Relaxed structures from a DFT study of interstitial Ni in BAs (F-43m)

They can include metastable forms and reference structures, such as a clean host or a free molecule. Learned potentials proposed many of the starting structures, and made any amorphous part.

A periodic cell (As27B27Ni, charge +2), relaxed in r2SCAN with forces of up to 0.18 eV/Å left:
55
Lattice="-7.1767 0 7.1767 0 7.1767 7.1767 -7.1767 7.1767 0" pbc="T T T"
B -0.034 2.367 2.348
B -2.413 4.778 2.389
B -4.814 7.159 2.374
As -3.608 3.584 3.59
As -5.997 5.976 3.593
As -8.389 8.367 3.6
B -2.413 2.389 4.774
B -9.517 4.816 4.783
B -4.801 4.779 4.776
B -0.037 4.794 4.791
B -7.194 7.171 4.771
B -2.405 7.165 4.785
B -4.848 9.492 4.782
As -5.998 3.587 5.979
As -8.372 5.99 6.026
As -3.611 5.974 5.981
As -6.015 8.348 6.029
As -10.783 8.375 5.983
As -8.397 10.757 5.984
B -4.814 2.381 7.153
B -7.184 4.771 7.178
B -2.398 4.792 7.151
B -9.597 7.179 7.175
B -4.794 7.162 7.178
B -0.014 7.168 7.164
B -2.396 9.548 7.175
B -7.204 9.572 7.178
B -4.817 11.969 7.184
As -10.777 10.756 8.307
As -8.392 3.588 8.378
As -10.782 5.979 8.385
As -6 5.974 8.398
As -13.171 8.362 8.364
As -8.399 8.371 8.391
As -3.609 8.37 8.38
As -6.002 10.758 8.385
As -8.383 13.149 8.365
B -4.792 4.773 9.494
B -2.389 7.188 9.526
B -7.2 7.175 9.57
B -9.603 9.582 9.568
B -4.801 9.566 9.566
B -7.18 11.968 9.552
As -8.398 5.978 10.77
As -10.793 8.316 10.766
As -6.002 8.374 10.769
As -13.282 10.725 10.798
As -8.338 10.768 10.764
As -10.751 13.259 10.793
Ni -10.98 10.952 10.961
B -4.816 7.191 11.966
B -7.188 9.559 11.96
As -8.387 8.364 13.156
As -13.172 13.15 13.157
As -10.785 10.764 13.265

A periodic cell (As27B27Ni, charge +2, atomic moments summing to 1.7 μB), relaxed in r2SCAN with forces of up to 0.13 eV/Å left:
55
Lattice="-7.1767 0 7.1767 0 7.1767 7.1767 -7.1767 7.1767 0" pbc="T T T"
B -0.033 2.375 2.378
B -2.416 4.777 2.393
B -4.818 7.157 2.38
As -3.611 3.587 3.592
As -6.001 5.974 3.597
As -8.397 8.376 3.597
B -4.827 0.023 4.807
B -2.417 2.397 4.785
B -9.558 4.827 4.794
B -4.804 4.777 4.786
B -0.037 4.801 4.807
B -7.199 7.175 4.772
B -2.394 7.152 4.805
B -4.834 9.521 4.793
As -5.998 3.588 5.988
As -8.38 5.99 5.995
As -3.614 5.973 5.987
As -10.784 8.379 5.988
As -6.019 8.359 5.994
As -8.4 10.762 5.989
B -4.821 2.377 7.175
B -7.199 4.777 7.173
B -2.401 4.797 7.174
B -9.597 7.174 7.172
B -4.801 7.177 7.171
B -0.022 7.174 7.19
B -2.394 9.548 7.183
B -7.199 9.573 7.173
B -4.826 11.979 7.184
As -10.787 10.763 8.318
As -8.393 3.591 8.377
As -10.783 5.975 8.376
As -6.012 5.993 8.364
As -13.178 8.367 8.379
As -8.387 8.359 8.365
As -3.615 8.376 8.375
As -6.005 10.76 8.376
As -8.396 13.159 8.379
B -4.834 4.818 9.545
B -7.199 7.176 9.576
B -2.402 7.194 9.554
B -9.569 9.534 9.55
B -4.804 9.574 9.57
B -7.188 11.975 9.556
As -8.395 5.973 10.764
As -10.774 8.285 10.77
As -6.003 8.378 10.764
As -8.319 10.747 10.767
As -13.255 10.778 10.769
Ni -10.79 10.788 10.808
As -10.8 13.248 10.77
B -7.184 9.549 11.984
As -8.386 8.358 13.167
As -10.789 10.761 13.238
As -13.188 13.167 13.167

A periodic cell (As27B27Ni, charge +4, atomic moments summing to 3.1 μB), relaxed in r2SCAN with forces of up to 0.16 eV/Å left:
55
Lattice="-7.1767 0 7.1767 0 7.1767 7.1767 -7.1767 7.1767 0" pbc="T T T"
B -2.369 2.365 0.008
B -4.808 4.808 0.008
B -7.176 7.175 0.006
B -2.374 0.004 2.37
B -0.011 2.369 2.368
B -7.166 4.804 2.368
B -2.394 4.781 2.388
B -4.803 7.169 2.37
As -3.588 3.587 3.596
As -5.979 5.976 3.607
As -8.375 8.373 3.607
B -4.814 0.015 4.813
B -7.159 2.36 4.811
B -2.4 2.398 4.784
B -9.543 4.805 4.813
B -4.777 4.776 4.784
B -0.018 4.813 4.811
B -7.177 7.175 4.777
B -2.363 7.158 4.813
B -4.809 9.544 4.813
As -5.979 3.597 5.987
As -8.358 5.994 6.004
As -3.595 5.979 5.987
As -10.758 8.371 5.987
As -5.995 8.355 6.004
As -8.374 10.753 5.987
B -4.809 2.366 7.165
B -7.176 4.766 7.173
B -2.368 4.807 7.165
B -9.582 7.18 7.174
B -4.772 7.17 7.174
B -7.177 9.584 7.173
As -10.765 10.763 8.28
As -8.379 3.593 8.376
As -10.76 5.971 8.376
As -6.004 6.002 8.358
As -8.349 8.348 8.358
As -13.166 8.362 8.372
As -3.594 8.379 8.376
As -5.974 10.757 8.376
As -8.364 13.164 8.372
B -4.816 4.805 9.526
B -9.537 9.544 9.526
B -7.177 7.175 9.579
B -4.782 9.569 9.564
Ni -10.765 10.764 10.735
As -8.376 5.976 10.766
As -10.763 8.278 10.782
As -5.977 8.374 10.766
As -13.252 10.762 10.783
As -8.278 10.765 10.783
As -10.766 13.248 10.783
As -8.362 8.361 13.171
As -10.765 10.763 13.246
As -13.168 13.165 13.171

A periodic cell (As27B27Ni, charge +4), relaxed in r2SCAN with forces of up to 0.24 eV/Å left:
55
Lattice="-7.1767 0 7.1767 0 7.1767 7.1767 -7.1767 7.1767 0" pbc="T T T"
B -4.824 4.817 0.009
B -7.187 7.183 0.03
B -2.391 0.024 2.386
B -4.794 2.409 2.396
B -0.018 2.375 2.384
B -7.179 4.811 2.389
B -2.403 4.785 2.395
B -4.803 7.166 2.384
As -3.599 3.597 3.605
As -5.983 5.979 3.613
As -8.389 8.394 3.616
B -4.821 0.038 4.824
B -7.172 2.382 4.819
B -2.408 2.411 4.791
B -9.536 4.833 4.786
B -4.79 4.784 4.788
B -0.029 4.812 4.827
B -7.184 7.186 4.764
B -2.376 7.154 4.817
B -4.82 9.499 4.764
As -5.979 3.598 6.004
As -8.358 6.01 6.002
As -3.6 5.977 6.002
As -10.773 8.399 6.007
As -6.007 8.379 6.003
As -8.397 10.775 6.008
B -4.813 2.387 7.186
B -7.182 4.781 7.169
B -2.393 4.807 7.187
B -9.588 7.184 7.165
B -4.781 7.187 7.163
B -2.373 9.542 7.182
B -7.19 9.589 7.171
As -10.777 10.774 8.339
As -8.38 3.61 8.387
As -10.766 5.981 8.389
As -5.999 6.012 8.37
As -13.163 8.375 8.398
As -8.376 8.366 8.375
As -3.609 8.391 8.388
As -5.997 10.764 8.393
As -8.387 13.168 8.399
B -4.816 4.824 9.553
B -7.185 7.185 9.58
B -9.564 9.556 9.561
As -8.38 5.981 10.776
As -10.739 8.28 10.778
As -5.994 8.39 10.778
As -8.309 10.737 10.783
As -13.264 10.822 10.776
As -10.805 13.277 10.791
Ni -10.85 10.825 10.895
As -8.364 8.357 13.186
As -13.183 13.186 13.189
As -10.762 10.796 13.268

A periodic cell (As27B27Ni), relaxed in r2SCAN:
55
Lattice="-7.1767 0 7.1767 0 7.1767 7.1767 -7.1767 7.1767 0" pbc="T T T"
B -0.011 0.011 0.023
B -2.395 2.395 0.031
B -4.806 4.805 0.033
B -2.396 0.021 2.404
B -4.796 2.403 2.412
B -0.019 2.396 2.406
B -7.18 4.802 2.404
B -2.404 4.794 2.413
B -4.805 7.176 2.404
As -3.6 3.598 3.602
As -5.994 5.99 3.601
As -8.382 8.383 3.601
B -4.807 0.024 4.816
B -7.177 2.392 4.816
B -2.404 2.404 4.802
B -9.568 4.812 4.831
B -4.795 4.794 4.803
B -0.024 4.805 4.816
B -7.188 7.186 4.801
B -2.392 7.174 4.816
B -4.811 9.561 4.835
As -5.992 3.599 5.994
As -8.382 5.992 5.992
As -3.599 5.99 5.995
As -10.776 8.384 5.994
As -5.994 8.379 5.993
As -8.384 10.775 5.995
B -4.805 2.394 7.184
B -7.191 4.794 7.193
B -2.393 4.804 7.184
B -9.58 7.183 7.191
B -4.796 7.189 7.193
B -7.184 9.578 7.192
As -10.775 10.775 8.32
As -8.383 3.599 8.386
As -10.776 5.992 8.386
As -5.999 5.997 8.374
As -13.168 8.384 8.388
As -8.376 8.374 8.372
As -3.6 8.383 8.385
As -5.994 10.775 8.386
As -8.385 13.168 8.387
B -4.824 4.828 9.568
B -7.187 7.186 9.584
B -9.547 9.543 9.564
Ni -10.777 10.763 10.718
As -8.382 5.991 10.778
As -10.767 8.319 10.773
As -5.993 8.383 10.778
As -13.227 10.786 10.776
As -8.325 10.765 10.773
As -10.785 13.23 10.774
As -8.385 8.383 13.173
As -10.779 10.777 13.229
As -13.169 13.168 13.173

A periodic cell (As27B27Ni, charge +1, atomic moments summing to 0.8 μB), relaxed in r2SCAN:
55
Lattice="-7.1767 0 7.1767 0 7.1767 7.1767 -7.1767 7.1767 0" pbc="T T T"
B -0.011 0.01 0.02
B -2.391 2.391 0.033
B -4.808 4.805 0.033
B -2.393 0.019 2.395
B -4.796 2.404 2.412
B -0.018 2.39 2.396
B -7.181 4.807 2.396
B -2.403 4.793 2.412
B -4.806 7.178 2.395
As -3.599 3.599 3.603
As -5.993 5.992 3.606
As -8.383 8.382 3.606
B -4.81 0.018 4.808
B -7.182 2.389 4.808
B -2.404 2.403 4.796
B -9.563 4.815 4.833
B -4.795 4.794 4.796
B -0.017 4.808 4.809
B -7.188 7.187 4.797
B -2.389 7.179 4.809
B -4.814 9.559 4.835
As -5.995 3.6 5.99
As -8.376 5.998 6.011
As -3.601 5.992 5.99
As -10.775 8.381 5.99
As -6.001 8.375 6.011
As -8.381 10.774 5.99
B -4.809 2.39 7.168
B -7.188 4.79 7.19
B -2.39 4.808 7.168
B -9.586 7.186 7.189
B -4.79 7.188 7.189
B -7.189 9.584 7.19
As -10.776 10.776 8.3
As -8.38 3.6 8.394
As -10.775 5.993 8.394
As -5.995 5.995 8.385
As -13.167 8.384 8.384
As -8.38 8.378 8.384
As -3.602 8.381 8.394
As -5.996 10.774 8.394
As -8.386 13.166 8.384
B -4.811 4.811 9.546
B -9.564 9.563 9.544
B -7.188 7.186 9.582
Ni -10.776 10.767 10.741
As -8.382 5.991 10.78
As -10.778 8.32 10.787
As -5.994 8.383 10.78
As -13.228 10.773 10.785
As -8.325 10.777 10.785
As -10.775 13.229 10.785
As -8.384 8.382 13.179
As -13.169 13.169 13.179
As -10.776 10.775 13.25

A periodic cell (As27B27Ni, charge +1, atomic moments summing to 0.8 μB), relaxed in r2SCAN with forces of up to 0.11 eV/Å left:
55
Lattice="-7.1767 0 7.1767 0 7.1767 7.1767 -7.1767 7.1767 0" pbc="T T T"
B -0.033 2.366 2.364
B -2.413 4.778 2.394
B -4.812 7.159 2.381
As -3.607 3.584 3.587
As -5.998 5.976 3.589
As -8.389 8.366 3.593
B -2.412 2.389 4.78
B -9.526 4.812 4.802
B -4.802 4.779 4.782
B -0.035 4.793 4.795
B -7.194 7.171 4.782
B -2.403 7.163 4.791
B -4.837 9.502 4.8
As -5.999 3.586 5.977
As -8.377 5.99 6.008
As -3.61 5.975 5.977
As -10.783 8.372 5.978
As -6.013 8.356 6.009
As -8.396 10.76 5.979
B -4.812 2.379 7.159
B -7.19 4.776 7.18
B -2.401 4.79 7.16
B -9.595 7.178 7.181
B -4.799 7.168 7.18
B -0.015 7.169 7.171
B -2.394 9.547 7.187
B -7.203 9.571 7.181
B -4.817 11.968 7.192
As -10.783 10.76 8.311
As -8.391 3.586 8.374
As -10.783 5.978 8.378
As -6.004 5.983 8.38
As -13.172 8.363 8.363
As -8.397 8.372 8.38
As -3.608 8.369 8.375
As -6.003 10.759 8.378
As -8.385 13.149 8.364
B -4.811 4.786 9.517
B -2.391 7.186 9.541
B -7.2 7.177 9.572
B -9.597 9.574 9.572
B -4.802 9.566 9.571
B -7.183 11.966 9.559
As -8.396 5.978 10.765
As -10.788 8.316 10.763
As -6.003 8.374 10.764
As -13.271 10.746 10.771
As -8.34 10.764 10.762
As -10.768 13.249 10.774
Ni -10.948 10.922 10.934
B -4.816 7.189 11.971
B -7.187 9.557 11.968
As -8.388 8.364 13.155
As -13.173 13.15 13.155
As -10.782 10.761 13.255

A periodic cell (As64B64Ni, charge +1, atomic moments summing to 0.8 μB), relaxed in r2SCAN:
129
Lattice="-9.5689 0 9.5689 0 9.5689 9.5689 -9.5689 9.5689 0" pbc="T T T"
B -4.77 4.774 0.009
B -7.188 7.193 0.009
B -4.782 2.397 2.385
B -0.003 2.388 2.384
B -7.175 4.787 2.387
B -7.178 9.566 2.387
As -3.588 3.59 3.585
As -5.981 5.98 3.585
As -8.373 8.369 3.585
As -10.765 10.763 3.586
B -4.77 0.023 4.765
B -7.175 2.397 4.779
B -2.39 2.395 4.779
B -9.569 4.787 4.78
B -4.784 4.786 4.779
B -0.013 4.774 4.765
B -11.947 7.192 4.766
B -7.176 7.176 4.781
B -9.569 9.568 4.778
B -4.785 9.567 4.78
B -7.19 11.943 4.766
As -5.98 3.591 5.976
As -8.373 5.98 5.977
As -3.589 5.98 5.975
As -10.761 8.374 5.975
As -5.981 8.371 5.977
As -13.153 10.773 5.975
As -8.378 10.755 5.975
As -10.768 13.154 5.975
B -7.193 0.026 7.186
B -9.571 2.396 7.173
B -4.784 2.397 7.171
B -11.947 4.772 7.187
B -7.176 4.786 7.171
B -2.392 4.787 7.17
B -14.338 7.209 7.191
B -9.569 7.176 7.171
B -4.786 7.175 7.171
B -0.015 7.196 7.185
B -11.958 9.574 7.168
B -7.176 9.566 7.171
B -2.392 9.567 7.174
B -4.768 11.94 7.187
B -9.571 11.958 7.168
B -7.2 14.323 7.2
As -8.372 3.59 8.367
As -10.761 5.979 8.373
As -5.981 5.98 8.368
As -13.15 8.379 8.375
As -8.373 8.369 8.368
As -3.589 8.368 8.367
As -15.549 10.774 8.373
As -10.767 10.763 8.369
As -5.98 10.754 8.374
As -8.382 13.14 8.379
As -13.157 13.159 8.368
As -10.768 15.548 8.371
B -9.572 0.004 9.568
B -7.178 2.396 9.566
B -9.57 4.783 9.563
B -4.785 4.787 9.565
B -11.958 7.178 9.566
B -7.177 7.175 9.564
B -2.391 7.178 9.564
B -14.355 9.575 9.566
B -9.568 9.569 9.563
B -4.782 9.567 9.562
B -11.961 11.964 9.562
B -7.173 11.957 9.567
B -2.389 11.956 9.567
B -9.571 14.355 9.565
As -10.765 3.587 10.76
As -13.153 5.98 10.765
As -8.38 5.978 10.755
As -15.548 8.375 10.764
As -10.767 8.375 10.761
As -5.981 8.376 10.756
As -17.939 10.764 10.761
As -13.155 10.764 10.758
As -8.375 10.764 10.762
As -3.591 10.763 10.76
As -15.55 13.153 10.757
As -10.765 13.156 10.76
As -5.981 13.154 10.764
As -13.152 15.549 10.757
As -8.376 15.548 10.763
As -10.765 17.94 10.761
B -7.193 4.773 11.941
B -4.771 7.195 11.94
B -11.961 4.784 11.955
B -14.354 7.176 11.957
B -9.573 7.178 11.953
B -11.962 9.57 11.958
B -7.174 9.576 11.952
B -2.389 9.572 11.953
B -14.356 11.957 11.954
B -9.568 11.965 11.957
B -11.958 14.355 11.954
B -9.567 16.746 11.955
As -10.77 5.979 13.147
As -8.381 8.379 13.143
As -15.551 10.755 13.147
As -5.979 10.774 13.148
As -17.946 13.149 13.149
As -13.147 13.141 13.142
As -15.546 15.545 13.081
As -10.76 15.55 13.148
As -13.153 17.948 13.149
As -13.157 8.37 13.153
As -10.763 10.764 13.151
As -8.372 13.159 13.153
B -11.962 7.176 14.348
B -7.196 7.217 14.329
B -14.325 14.319 14.32
B -9.571 9.575 14.35
B -11.958 11.959 14.351
As -10.769 8.375 15.542
As -13.15 10.754 15.545
As -8.379 10.775 15.543
As -15.549 13.076 15.547
As -10.761 13.153 15.545
As -18.008 15.545 15.548
Ni -15.553 15.538 15.511
As -13.091 15.546 15.542
As -15.551 18.023 15.545
As -10.765 10.764 17.934
As -13.153 13.149 17.943
As -17.945 17.949 17.941
As -15.551 15.546 18

A periodic cell (As64B64Ni), relaxed in r2SCAN:
129
Lattice="-9.5689 0 9.5689 0 9.5689 9.5689 -9.5689 9.5689 0" pbc="T T T"
B -2.393 2.393 0.002
B -4.774 4.773 0.018
B -7.186 7.186 0.018
B -9.568 9.568 0.001
B -4.784 2.392 2.393
B -7.177 4.785 2.395
B -2.392 4.784 2.393
B -9.569 7.177 2.394
B -4.784 7.176 2.395
B -11.962 9.567 2.395
B -7.176 9.57 2.393
B -9.567 11.962 2.395
As -3.587 3.587 3.589
As -5.981 5.98 3.59
As -8.373 8.374 3.588
As -10.764 10.765 3.588
B -4.774 0.016 4.775
B -7.177 2.393 4.786
B -2.392 2.392 4.785
B -9.568 4.784 4.786
B -4.784 4.784 4.785
B -0.017 4.774 4.775
B -11.945 7.187 4.777
B -7.178 7.178 4.785
B -2.393 7.176 4.786
B -9.569 9.569 4.786
B -4.784 9.568 4.786
B -7.186 11.945 4.777
As -5.981 3.59 5.982
As -8.372 5.98 5.981
As -3.59 5.98 5.982
As -10.76 8.377 5.982
As -5.98 8.372 5.981
As -13.153 10.769 5.981
As -8.377 10.76 5.981
As -10.769 13.153 5.981
B -7.188 0.017 7.189
B -9.569 2.393 7.178
B -4.785 2.393 7.177
B -11.943 4.773 7.19
B -7.178 4.784 7.179
B -2.394 4.785 7.177
B -14.336 7.194 7.202
B -9.568 7.176 7.178
B -4.785 7.178 7.178
B -0.016 7.188 7.189
B -11.959 9.572 7.177
B -7.176 9.568 7.178
B -2.392 9.569 7.178
B -4.773 11.943 7.19
B -9.571 11.959 7.177
B -7.195 14.334 7.204
As -8.374 3.587 8.376
As -10.761 5.98 8.379
As -5.981 5.98 8.373
As -13.151 8.378 8.377
As -8.374 8.374 8.375
As -3.587 8.373 8.374
As -15.55 10.769 8.379
As -10.765 10.765 8.374
As -5.981 10.76 8.379
As -13.157 13.156 8.374
As -8.379 13.152 8.377
As -10.769 15.549 8.377
B -9.57 4.785 9.57
B -4.784 4.785 9.569
B -11.96 7.177 9.571
B -7.177 7.177 9.569
B -2.392 7.176 9.57
B -14.353 9.57 9.57
B -9.57 9.571 9.572
B -4.784 9.569 9.569
B -16.745 11.961 9.57
B -11.961 11.961 9.571
B -7.177 11.961 9.57
B -9.57 14.354 9.571
As -10.764 3.587 10.766
As -13.153 5.98 10.77
As -8.378 5.98 10.761
As -15.548 8.377 10.77
As -10.767 8.372 10.765
As -5.98 8.379 10.76
As -17.942 10.765 10.766
As -13.158 10.763 10.764
As -8.372 10.767 10.765
As -3.587 10.763 10.766
As -15.55 13.153 10.762
As -10.763 13.158 10.764
As -5.981 13.152 10.771
As -13.152 15.55 10.762
As -8.377 15.549 10.77
As -10.765 17.942 10.766
B -7.189 4.774 11.945
B -4.774 7.189 11.944
B -9.573 7.177 11.958
B -11.96 9.57 11.962
B -7.177 9.573 11.958
B -14.352 11.958 11.958
B -9.571 11.96 11.962
B -11.958 14.353 11.959
As -8.382 8.381 13.147
As -13.149 13.149 13.149
As -15.55 15.55 13.088
As -10.77 5.981 13.153
As -13.156 8.373 13.157
As -15.549 10.761 13.153
As -10.764 10.764 13.161
As -5.981 10.77 13.153
As -17.94 13.157 13.16
As -8.373 13.155 13.157
As -10.761 15.549 13.153
As -13.158 17.939 13.159
B -7.21 7.209 14.328
B -14.32 14.319 14.329
B -9.57 9.57 14.354
B -11.959 11.959 14.352
Ni -15.551 15.546 15.491
As -18.005 15.551 15.549
As -15.552 18.005 15.55
As -10.769 8.377 15.551
As -13.152 10.761 15.551
As -8.378 10.769 15.55
As -15.546 13.093 15.551
As -10.761 13.152 15.55
As -13.094 15.546 15.551
As -10.765 10.765 17.944
As -13.157 13.156 17.943
As -17.941 17.941 17.943
As -15.548 15.548 18.002

A periodic cell (As27B27Ni, charge +1, net moment 1 μB), relaxed in HSE06 with forces of up to 0.19 eV/Å left:
55
Lattice="-7.1767 0 7.1767 0 7.1767 7.1767 -7.1767 7.1767 0" pbc="T T T"
B -2.386 2.386 0.045
B -4.813 4.811 0.045
B -7.188 7.187 0.023
B -2.39 0.027 2.397
B -4.797 2.406 2.417
B -0.014 2.387 2.396
B -7.186 4.809 2.395
B -2.403 4.791 2.418
B -4.81 7.169 2.397
As -3.6 3.598 3.6
As -5.997 5.988 3.6
As -8.38 8.385 3.6
B -4.816 0.03 4.822
B -7.185 2.384 4.821
B -2.402 2.405 4.797
B -9.567 4.826 4.849
B -4.797 4.792 4.797
B -0.014 4.813 4.821
B -7.188 7.187 4.798
B -2.382 7.166 4.822
B -4.81 9.548 4.849
As -5.997 3.601 5.985
As -8.37 6.005 6.006
As -3.605 5.988 5.986
As -10.771 8.386 5.986
As -6.006 8.368 6.006
As -8.379 10.772 5.985
B -4.814 2.386 7.168
B -7.19 4.787 7.194
B -2.385 4.811 7.168
B -9.591 7.183 7.193
B -4.785 7.19 7.193
B -7.186 9.586 7.194
As -10.776 10.775 8.283
As -8.38 3.6 8.391
As -10.771 5.988 8.391
As -6.008 6.009 8.363
As -13.166 8.379 8.38
As -8.368 8.364 8.363
As -3.604 8.386 8.39
As -5.996 10.773 8.39
As -8.387 13.172 8.379
B -4.814 4.83 9.539
B -9.561 9.544 9.537
B -7.188 7.187 9.593
Ni -10.775 10.769 10.74
As -8.379 5.987 10.774
As -10.771 8.297 10.783
As -5.996 8.387 10.775
As -13.232 10.776 10.782
As -8.32 10.774 10.783
As -10.782 13.251 10.783
As -8.386 8.378 13.179
As -13.167 13.172 13.179
As -10.777 10.775 13.263

A periodic cell (As27B27Ni), relaxed in HSE06:
55
Lattice="-7.1767 0 7.1767 0 7.1767 7.1767 -7.1767 7.1767 0" pbc="T T T"
B -0.011 0.011 0.023
B -2.395 2.395 0.031
B -4.806 4.805 0.033
B -2.396 0.021 2.404
B -4.796 2.403 2.412
B -0.019 2.396 2.406
B -7.18 4.802 2.404
B -2.404 4.794 2.413
B -4.805 7.176 2.404
As -3.6 3.598 3.602
As -5.994 5.99 3.601
As -8.382 8.383 3.601
B -4.807 0.024 4.816
B -7.177 2.392 4.816
B -2.404 2.404 4.802
B -9.568 4.812 4.831
B -4.795 4.794 4.803
B -0.024 4.805 4.816
B -7.188 7.186 4.801
B -2.392 7.174 4.816
B -4.811 9.561 4.835
As -5.992 3.599 5.994
As -8.382 5.992 5.992
As -3.599 5.99 5.995
As -10.776 8.384 5.994
As -5.994 8.379 5.993
As -8.384 10.775 5.995
B -4.805 2.394 7.184
B -7.191 4.794 7.193
B -2.393 4.804 7.184
B -9.58 7.183 7.191
B -4.796 7.189 7.193
B -7.184 9.578 7.192
As -10.775 10.775 8.32
As -8.383 3.599 8.386
As -10.776 5.992 8.386
As -5.999 5.997 8.374
As -13.168 8.384 8.388
As -8.376 8.374 8.372
As -3.6 8.383 8.385
As -5.994 10.775 8.386
As -8.385 13.168 8.387
B -4.824 4.828 9.568
B -7.187 7.186 9.584
B -9.547 9.543 9.564
Ni -10.777 10.763 10.718
As -8.382 5.991 10.778
As -10.767 8.319 10.773
As -5.993 8.383 10.778
As -13.227 10.786 10.776
As -8.325 10.765 10.773
As -10.785 13.23 10.774
As -8.385 8.383 13.173
As -10.779 10.777 13.229
As -13.169 13.168 13.173

A periodic cell (As27B27Ni, charge +2), relaxed in HSE06 with forces of up to 0.13 eV/Å left:
55
Lattice="-7.1767 0 7.1767 0 7.1767 7.1767 -7.1767 7.1767 0" pbc="T T T"
B -0.04 2.357 2.334
B -2.411 4.777 2.394
B -4.812 7.156 2.378
As -3.605 3.584 3.588
As -5.994 5.971 3.585
As -8.388 8.364 3.601
B -4.817 0.019 4.798
B -2.411 2.389 4.781
B -9.518 4.822 4.767
B -4.801 4.777 4.781
B -0.043 4.793 4.797
B -7.189 7.167 4.764
B -2.41 7.166 4.787
B -4.851 9.491 4.756
As -5.994 3.584 5.974
As -8.364 5.991 6.031
As -3.608 5.971 5.975
As -10.779 8.374 5.982
As -6.004 8.351 6.029
As -8.399 10.757 5.983
B -4.81 2.376 7.154
B -7.185 4.764 7.177
B -2.402 4.788 7.157
B -9.594 7.176 7.18
B -4.789 7.16 7.18
B -0.015 7.169 7.165
B -2.397 9.546 7.175
B -7.198 9.574 7.179
B -4.819 11.97 7.193
As -10.772 10.744 8.31
As -8.393 3.588 8.373
As -10.78 5.977 8.383
As -5.995 5.98 8.394
As -13.168 8.357 8.356
As -8.387 8.367 8.383
As -3.609 8.372 8.375
As -6.001 10.757 8.384
As -8.381 13.144 8.358
B -4.796 4.755 9.481
B -2.389 7.186 9.515
B -7.195 7.172 9.58
B -9.592 9.57 9.563
B -4.799 9.566 9.572
B -7.18 11.965 9.557
As -10.788 8.318 10.749
As -8.399 5.977 10.767
As -6 8.377 10.767
As -13.303 10.711 10.802
As -8.341 10.764 10.753
As -10.727 13.28 10.816
Ni -11.059 11.034 11.023
B -7.189 9.562 11.965
As -8.389 8.364 13.147
As -13.173 13.149 13.153
As -10.781 10.774 13.281

A periodic cell (As27B27Ni, charge +4, net moment 4 μB), relaxed in HSE06 with forces of up to 0.11 eV/Å left:
55
Lattice="-7.1767 0 7.1767 0 7.1767 7.1767 -7.1767 7.1767 0" pbc="T T T"
B -2.366 2.363 0.01
B -4.81 4.81 0.01
B -7.177 7.175 0.007
B -2.368 0.007 2.372
B -4.782 2.394 2.389
B -0.01 2.366 2.371
B -7.167 4.807 2.371
B -2.395 4.779 2.389
B -4.808 7.166 2.372
As -3.588 3.587 3.598
As -5.974 5.97 3.604
As -8.379 8.38 3.604
B -4.814 0.014 4.809
B -7.162 2.361 4.808
B -2.399 2.396 4.783
B -9.534 4.816 4.821
B -4.778 4.777 4.783
B -0.015 4.812 4.808
B -7.176 7.175 4.769
B -2.362 7.159 4.809
B -4.819 9.533 4.821
As -5.976 3.589 5.984
As -8.352 6.002 6.01
As -3.587 5.975 5.984
As -6.001 8.348 6.01
As -10.766 8.374 5.984
As -8.377 10.76 5.984
B -4.809 2.366 7.166
B -7.173 4.762 7.17
B -2.368 4.808 7.166
B -9.589 7.182 7.171
B -4.764 7.167 7.171
B -7.181 9.587 7.17
As -10.765 10.763 8.283
As -8.377 3.594 8.379
As -10.761 5.969 8.38
As -6.008 6.011 8.352
As -8.345 8.339 8.352
As -13.164 8.363 8.375
As -3.592 8.38 8.38
As -5.976 10.756 8.379
As -8.366 13.163 8.375
B -4.822 4.817 9.522
B -9.531 9.532 9.523
B -7.177 7.175 9.581
Ni -10.765 10.764 10.735
As -8.377 5.974 10.767
As -10.765 8.271 10.779
As -5.976 8.376 10.767
As -13.251 10.761 10.781
As -8.279 10.765 10.781
As -10.764 13.256 10.779
As -8.363 8.362 13.171
As -13.167 13.165 13.171
As -10.765 10.763 13.25

A periodic cell (As27B27Ni, charge +4), relaxed in HSE06 with forces of up to 0.17 eV/Å left:
55
Lattice="-7.1767 0 7.1767 0 7.1767 7.1767 -7.1767 7.1767 0" pbc="T T T"
B -4.823 4.822 0.007
B -7.191 7.182 0.024
B -2.394 0.03 2.377
B -4.79 2.412 2.389
B -0.024 2.369 2.381
B -7.184 4.81 2.384
B -2.4 4.787 2.393
B -4.807 7.16 2.385
As -3.596 3.599 3.608
As -5.991 5.972 3.614
As -8.394 8.388 3.616
B -4.819 0.043 4.822
B -7.168 2.382 4.816
B -2.409 2.41 4.789
B -9.529 4.85 4.783
B -4.791 4.783 4.786
B -0.026 4.811 4.825
B -7.187 7.184 4.758
B -2.374 7.151 4.815
B -4.826 9.49 4.768
As -5.978 3.595 6.01
As -8.357 6.013 6.008
As -3.599 5.974 6.004
As -10.774 8.4 6.013
As -6.018 8.366 6.003
As -8.395 10.775 6.009
B -9.549 2.373 7.175
B -4.813 2.386 7.192
B -7.179 4.784 7.17
B -2.398 4.801 7.189
B -9.588 7.187 7.169
B -4.778 7.192 7.158
B -7.187 9.591 7.167
As -8.378 3.609 8.389
As -10.767 5.982 8.393
As -5.997 6.02 8.367
As -13.166 8.37 8.4
As -8.368 8.365 8.377
As -3.607 8.393 8.384
As -10.776 10.77 8.355
As -5.998 10.768 8.396
As -8.389 13.168 8.399
B -4.822 4.83 9.549
B -7.181 7.187 9.582
B -9.558 9.547 9.565
As -8.376 5.98 10.778
As -10.741 8.27 10.778
As -5.989 8.394 10.78
As -8.311 10.735 10.788
As -13.265 10.82 10.766
As -10.804 13.285 10.79
Ni -10.851 10.821 10.916
As -8.367 8.361 13.184
As -13.18 13.186 13.188
As -10.761 10.803 13.26
